* ScAu2Al (No. 225): PBEsol compression modulus 132 GPa
* YZnPb (F-43m): PBEsol compression modulus 58 GPa
* Mg2SeS (No. 123): PET-OMAD-S (machine-learned potential) compression modulus 69 GPa
* In2AlN3 (No. 164): PBEsol compression modulus 202 GPa
* VNbC (I-4m2): PBEsol compression modulus 204 GPa
* ZrAgCuAl (No. 99): PBEsol compression modulus 124 GPa
* In3P2As (No. 119): GFN1-xTB (tight binding) compression modulus 62 GPa
* fluorite-type BaCl2: PBEsol compression modulus 34 GPa [experiment: BaCl2 (Pnma): bulk modulus = 47.2 GPa]
* Ga3BP4 (No. 215): PBE compression modulus 93 GPa
* In2BP3 (I-4m2): PET-OMAD-S (machine-learned potential) compression modulus 85 GPa
* Al2PN (No. 160): PBEsol compression modulus 112 GPa
* CsBrF6 (No. 148): PBEsol compression modulus 11 GPa
* B1 HfN: PBEsol compression modulus 294 GPa [experiment: bulk modulus = 306 GPa (rock salt, from single-crystal elastic constants)]
* rock-salt RbF (No. 225), at 3 GPa: PBEsol compression modulus 44 GPa [experiment: RbF (rock salt, Fm-3m) at ambient pressure: bulk modulus = 26.65 GPa (295 K, isothermal, from single-crystal constants, ultrasonic pulse)]
* B3As2Sb (No. 119): LDA compression modulus 129 GPa
* ZnHgSeTe (No. 160): Stillinger-Weber (force field) compression modulus 56 GPa
* Mg2AgAuSb2 (P-4m2): PBEsol compression modulus 73 GPa
* L12 Pt3Zn (No. 221): PBEsol compression modulus 247 GPa
* beta1-NiZn (P4/mmm): PBE compression modulus 150 GPa
* Cd2HgSeTe2 (No. 119): PET-OMat-S (machine-learned potential) compression modulus 37 GPa
* NiAs-type RhTe: PBEsol compression modulus 145 GPa
* MoSiC2 (No. 186): PET-OMAD-S (machine-learned potential) compression modulus 211 GPa
* zinc-blende BeSe: PBEsol compression modulus 80 GPa [experiment: bulk modulus = 92.2 GPa (zinc blende (B3), powder, 300 K)]
* Sr2NCl (R-3m): PET-OMAD-S (machine-learned potential) compression modulus 51 GPa
* GaAl3As4 (P-43m): PBEsol compression modulus 71 GPa
* Cd2TeSe (No. 8): PET-OMAD-S (machine-learned potential) compression modulus 45 GPa
* HfTiB2 (No. 123): PET-OMat-S (machine-learned potential) compression modulus 178 GPa
* rock-salt CaSe: PBEsol compression modulus 52 GPa [experiment: bulk modulus = 51 GPa (equation of state)]
* Mo2SbP (No. 187): PET-MAD-S 1.6 (machine-learned potential) compression modulus 168 GPa
* CaPb3Te4 (Pm-3m): PET-OMAD-S (machine-learned potential) compression modulus 42 GPa
* rock-salt PbSe (No. 225): PBE compression modulus 47 GPa [experiment: bulk modulus = 47.9 GPa (rock salt, 298 K, high-pressure neutron powder diffraction)]
* Mg3STe2 (No. 119): PBEsol compression modulus 42 GPa